First-principles data

1. Y₈O₈STe₃ (P4/mmm): MACE-MPA-0 (machine-learned potential) (remark: without LO-TO splitting) highest-frequency Γ mode without LO–TO splitting 532 cm⁻¹
2. Co₃Ir₃Nb₂ (P-4m2): MACE-MPA-0 (machine-learned potential) (remark: without LO-TO splitting) highest-frequency Γ mode without LO–TO splitting 219 cm⁻¹
3. ordered AlSb₀.₇₅P₀.₂₅ (P-43m), -1% (001) biaxial strain: PBEsol (remark: without LO-TO splitting) highest-frequency Γ mode without LO–TO splitting 369 cm⁻¹
4. L10 AgAu, -1.5% strain applied along the [100] axis: MACE-MPA-0 (machine-learned potential) (remark: without LO-TO splitting) highest-frequency Γ mode without LO–TO splitting 138 cm⁻¹
5. AuAgCd2Pb2 (F222): SevenNet-l3i5 (machine-learned potential) (remark: doubtful: it relaxed to a cell whose proportions differ from the given one's by over 8%; without LO-TO splitting) highest-frequency Γ mode without LO–TO splitting 150 cm⁻¹
6. CdCu (Pm-3m): r²SCAN (remark: without LO-TO splitting) highest-frequency Γ mode without LO–TO splitting 164 cm⁻¹
7. Pb₂GeS₃ (P3m1): MACE-MPA-0 (machine-learned potential) (remark: without LO-TO splitting) highest-frequency Γ mode without LO–TO splitting 258 cm⁻¹
8. SrAgOF (P4/nmm): SevenNet-0 (machine-learned potential) (remark: without LO-TO splitting) highest-frequency Γ mode without LO–TO splitting 365 cm⁻¹
9. galena (PbS) (Fm-3m): PBE (remark: doubtful; without LO-TO splitting) highest-frequency Γ mode without LO–TO splitting 36 cm⁻¹ [measured: highest zone-centre phonon 65 cm⁻¹ (at 300 K)]
10. B2 AlCo, +2.25% strain along the [001] axis, no transverse cell relaxation: PBEsol (remark: without LO-TO splitting) highest-frequency Γ mode without LO–TO splitting 329 cm⁻¹
11. ordered Ga₀.₅Al₀.₅As₀.₅Sb₀.₅ (P3m1): rSCAN (remark: without LO-TO splitting) highest-frequency Γ mode without LO–TO splitting 360 cm⁻¹
12. YCoGa5 (P4/mmm): PBE (remark: without LO-TO splitting) highest-frequency Γ mode without LO–TO splitting 245 cm⁻¹